LaY$_2$GaO$_6$ (space group No. 156) by DFT (PBE) (remark: doubtful) => hole mass (harmonic mean over directions) 7.801 m_e
ordered Sc$_{0.5}$In$_{0.5}$N (space group No. 166) by DFT (PBE) => computed band gap 1.05 eV
ordered MgZr$_{0.5}$Ti$_{0.5}$O$_3$ (space group No. 123) by rSCAN => electron effective mass 0.32 electron masses
GeSi$_2$N$_4$ (space group No. 74), -1.6% biaxial strain in the (001) plane by GFN1-xTB (tight binding) => hole mass (harmonic mean over directions) 1.393 m_e, energy relative to the unstrained cell 6.784 meV/atom, mean in-plane stress, positive in tension -7.441 GPa
Cu2V4O9 (space group P-3c1) by PBE+U => volume 10.4 Å³ per atom
hexagonal La$_2$O$_3$, at 3 GPa by PET-OMAD-S (machine-learned potential) (remark: doubtful: it relaxed to a cell whose proportions differ from the given one's by over 8%) => volume 15.4 Å³ per atom; vs experiment: La2O3 (Ia-3) at ambient pressure: volume = 18.62 Å³/atom (diffraction)
ordered AlP$_{0.6}$As$_{0.4}$ (space group No. 160) by revPBE+D3(BJ) => computed band gap 1.48 eV
Cd2ZnSeTe2 (space group P3m1), +1.5% biaxial strain in the (0001) plane, other dimensions held by HSE06@PBE => computed smallest direct gap 1.113 eV
BAl2Sb3 (space group P3m1) by vdW-DF-C09 (remark: doubtful) => density of states within about 0.2 eV of the Fermi level 0.030 states/eV per atom
MgScGaSnN4 (space group Pm) by DFT (PBEsol) => electron effective mass 0.22 electron masses
MgGeN2 (space group P3m1) by PET-MAD-S 1.6 (machine-learned potential) => elastic constant C44 66.60 GPa
CuNb2MoCo8 (space group P-4m2) by DFT (PBE) => density 9.145 g/cm³, mean distance to the nearest neighbour 2.476 Å, lattice constant a 4.712 Å, lattice constant c 6.679 Å, mean distance from the Cu site to its 16 nearest neighbours 2.787 Å